Simulation summary

CoGaS (Pmn2_1) was studied in PET-OMat-S (machine-learned potential), where its volume per atom equals 14.6 Å^3/atom.

Within DFT-r2SCAN, InGa5BSb7 (R3m) is found to have a volume per atom of 28.2 Å^3/atom.

When AgInS2 (R-3m) is measured, the volume is 19.76 Å³/atom (diffraction). AgInS2 (C2/m) was studied in WC, where its volume per atom equals 23.7 Å^3/atom.

O (P4_2/mnm) was studied in DFT (LDA), where its volume per atom equals 12.2 Å^3/atom.

In experiments on Si (Ia-3), the volume is 18.26 Å³/atom (diffraction). Within SCC-DFTB (tight binding), Si (Ia-3) is found to have a volume per atom of 18.5 Å^3/atom.

MgCdZnS3 (R3m) was studied in AM05, where its volume per atom equals 22.4 Å^3/atom.

InSiTe3 (C2/m) was studied in r2SCAN+rVV10, where its volume per atom equals 31.6 Å^3/atom.

Experimentally, unstrained HfO2 (P21/c) has a volume of 11.53 Å³/atom (diffraction). tetragonal HfO2 ((100) plane strained biaxially by +1.2%) was studied in revTPSS, where its volume per atom equals 11.1 Å^3/atom.

Pb2IrRhN2 (Pmmm) was studied in rMS-RPBEl, where its volume per atom equals 18.9 Å^3/atom.

Within MACE-MPA-0 (machine-learned potential), Co5As (Cmmm) is found to have a volume per atom of 11.3 Å^3/atom.

Within DFT-r2SCAN, Au2ZnSiTe4 (I-4) is found to have a volume per atom of 29.2 Å^3/atom.

Within PET-OMat-S (machine-learned potential), Ga2AlN2Sb (Cm) is found to have a volume per atom of 15.8 Å^3/atom.